DFT results

| formula | space group | system | experiment | theory | remark | highest zone-center phonon frequency [cm⁻¹] |
|---|---|---|---|---|---|---|
| CdHg2Zn2S5 | I-4m2, #119 | lattice fixed to that of CdHg2Zn2Se5 | - | HSE | without LO-TO splitting | 264 |
| hawleyite (cadmium(II) sulfide) | - | +6.75% shear, axes [001] and [110] | CdS (F-43m): highest zone-centre phonon = 246 cm⁻¹ (film, 4.1 nm, 100 K, in situ resonant Raman) | PBEsol+D3(BJ) | without LO-TO splitting | 249 |
| InAl3NSb3 | R3m, #160 | - | - | SevenNet-0 (machine-learned potential) | without LO-TO splitting | 593 |
| Y2ZrScP2 | Immm, #71 | -1.6% (001) biaxial strain | - | PET-OMAD-S (machine-learned potential) | without LO-TO splitting | 280 |
| K2HgSiSSe3 | Cm | - | - | PET-MAD-S 1.6 (machine-learned potential) | without LO-TO splitting | 491 |
| copper selenophosphate | P-43m, #215 | - | - | PET-OMat-S (machine-learned potential) | without LO-TO splitting | 299 |
| AsSAt | P21/m, #11 | - | - | PET-MAD-S 1.6 (machine-learned potential) | doubtful: it relaxed to a cell whose proportions differ from the given one's by over 8%; without LO-TO splitting | 356 |
| Ti4C5 | I4/m, #87 | - | - | r²SCAN | without LO-TO splitting | 615 |
| MnSi2 | P6422 | on the lattice of VSi2 | - | GGA-PBEsol | without LO-TO splitting | 422 |
| CuPt4 | I4/m, #87 | - | - | GGA-PBEsol | without LO-TO splitting | 188 |
| AuIrO2 | P63/mmc | on the lattice of AuAlO2 | - | GGA-PBEsol | doubtful: two programs disagree under PBEsol; without LO-TO splitting | 761 |
| In3AlP3Sb | Pmm2 | +2% biaxial strain in the (100) plane | - | GGA-PBEsol | without LO-TO splitting | 364 |
| Ti2AlAg | P4/mmm, #123 | - | - | r²SCAN | doubtful: a missing or small moment may come from starting with too little spin, or none; without LO-TO splitting | 319 |
| TeS | P1, #1 | - | - | GGA-PBEsol | without LO-TO splitting | 387 |
| HfPt3S8 | P-3m1 | - | - | rVV10 | without LO-TO splitting | 322 |
| SrPdAg4 | P-6m2, #187 | - | - | PET-OMAD-S (machine-learned potential) | without LO-TO splitting | 214 |
| CaZrBi2 | R-3m, #166 | -1.2% uniaxial strain parallel to [1-100] | - | r²SCAN | without LO-TO splitting | 181 |
| Sc3W2Se | Immm, #71 | - | - | PET-OMAD-S (machine-learned potential) | without LO-TO splitting | 417 |
| Ba3Hf2O7 | I4/mmm | - | - | r²SCAN+D3(BJ)-ATM | without LO-TO splitting | 680 |
| Ga2Al3N5 | Imm2 | at 5 GPa | - | GGA-PBEsol | without LO-TO splitting | 785 |
| In4AsBi3 | P-43m, #215 | lattice fixed to that of Ga4AsBi3 | - | r²SCAN | without LO-TO splitting | 249 |
| MoBr6 | R-3, #148 | - | - | rVV10 | without LO-TO splitting | 217 |
| VNbMoP3 | R3, #146 | +0.8% (0001) biaxial strain | - | HSE | without LO-TO splitting | 426 |
| Sn2GeSi | C2 | +2.4% uniaxial strain along [100] | - | PET-OMat-S (machine-learned potential) | without LO-TO splitting | 399 |
| Cd3ZnS3Te | Pm | +1% biaxial strain in the (010) plane | - | r²SCAN | without LO-TO splitting | 292 |
| TiTaWAl | F-43m | - | - | SOGGA | without LO-TO splitting | 330 |
| Mg2SiO4 | Fd-3m | +3% biaxial strain in the (110) plane, other dimensions held | unstrained Mg2SiO4 (spinel, Fd-3m): highest zone-centre phonon = 837 cm⁻¹ (powder, micro-Raman) | GGA-PBEsol | without LO-TO splitting | 762 |
| SbInF6 | R-3, #148 | lattice fixed to that of SbRhF6 | - | r²SCAN | without LO-TO splitting | 541 |
| Ba10CaLa | I4/mmm, #139 | -1% (100) biaxial strain | - | MACE-MPA-0 (machine-learned potential) | without LO-TO splitting | 111 |
| TiSi3C4 | Amm2, #38 | - | - | GGA-PBEsol | without LO-TO splitting | 804 |
| PbGeTe4 | I422, #97 | (001) in-plane biaxial strain of +1%, no out-of-plane cell relaxation | - | r²SCAN | without LO-TO splitting | 174 |
| LaCuBi2 | P4/nmm | - | - | GGA-PBEsol | without LO-TO splitting | 146 |